Simulation summary

compound	space group	case	theory	remark	top optical phonon [cm-1]	experimental value
InGa6N7	R3m, rhombohedral	-	PBEsol	without LO-TO splitting	724	-
cubic CdTe	-	-0.8% uniaxial strain along [110]	MACE-MPA-0 (machine-learned potential)	without LO-TO splitting	125	unstrained CdTe (F-43m): highest zone-centre phonon 141 cm⁻¹ (Raman scattering)
ordered GaSe0.25S0.75	Cm, monoclinic	-	rVV10	without LO-TO splitting	334	-
SiGe	Imm2	-2.4% biaxial strain in the (001) plane	PET-OMat-S (machine-learned potential)	without LO-TO splitting	460	Si0.5Ge0.5 (diamond-type random alloy, Fd-3m): highest zone-centre phonon 490 cm⁻¹ (film, 300 K, Raman scattering)
B2NAs	P-4m2, tetragonal	at 7.5 GPa	PBEsol	without LO-TO splitting	858	-
Ca3BAsO3	P63/mmc	-	PBEsol	without LO-TO splitting	1286	-
Ca2Ga3	Immm, orthorhombic	-	PBEsol	without LO-TO splitting	209	-
MgZrZn	P4/nmm, tetragonal	-	r2SCAN	without LO-TO splitting	243	-
orthorhombic tridymite (SiO2)	C2221, orthorhombic	at 1.5 GPa	r2SCAN	without LO-TO splitting	1266	SiO2 (rutile (stishovite), P42/mnm) at ambient pressure: highest zone-centre phonon 967 cm⁻¹ (Raman scattering)
Ag10PtAu	Fmmm, orthorhombic	+1.5% biaxial strain in the (100) plane	PBEsol	without LO-TO splitting	181	-
KRhS2	R-3m, rhombohedral	-	PBEsol	without LO-TO splitting	329	-
Ta4AuC2As	P-6m2, hexagonal	-	PBEsol	without LO-TO splitting	667	-
PbGe2SSeTe	I4mm, tetragonal	-	PET-MAD-S 1.6 (machine-learned potential)	without LO-TO splitting	224	-
Mg4LiAg2	R-3m, rhombohedral	-	PBEsol	without LO-TO splitting	348	-
WCu5	C2/m, monoclinic	-	PET-OMat-S (machine-learned potential)	without LO-TO splitting	256	-
Ir3Zn	P4/mmm	-	PBEsol	without LO-TO splitting	215	-
HfW3C2As2	P3m1, trigonal	-	MACE-MPA-0 (machine-learned potential)	without LO-TO splitting	440	-
ZrCoNiSi2	I-4m2, tetragonal	+2% uniaxial strain along [001], other dimensions held	PET-OMat-S (machine-learned potential)	without LO-TO splitting	458	-
MoN	P63/mmc	+2.4% biaxial strain in the (10-10) plane	r2SCAN	without LO-TO splitting	561	-
Mo4Al3Pt	Fmm2	-	PBEsol	without LO-TO splitting	377	-
NiAu2Sn2	P-6m2, hexagonal	-	HSE06	without LO-TO splitting	186	-
BaBi2S4	Cmcm	-	PBEsol	without LO-TO splitting	293	-
SnZn3Se3Te	P3m1, trigonal	-	PET-OMat-S (machine-learned potential)	without LO-TO splitting	201	-
In3GaSe3S	Cm, monoclinic	+1.5% uniaxial strain along [001]	rVV10	without LO-TO splitting	261	-